Simulation summary

Within rSCAN, BaSrNbTiO6 (#99) is found to have a density of states within about 0.2 eV of the Fermi energy of 0.201 states/eV per atom.

KFeSe2 (#15) (under biaxial strain of +2% in the (001) plane) was studied in r²SCAN+rVV10, where its largest local magnetic moment (spin contribution) equals 3.344 Bohr magnetons. Experiment gives unstrained KFeSe2 (C2/c) an ordered moment of 3 μB (powder, for Fe, neutron diffraction).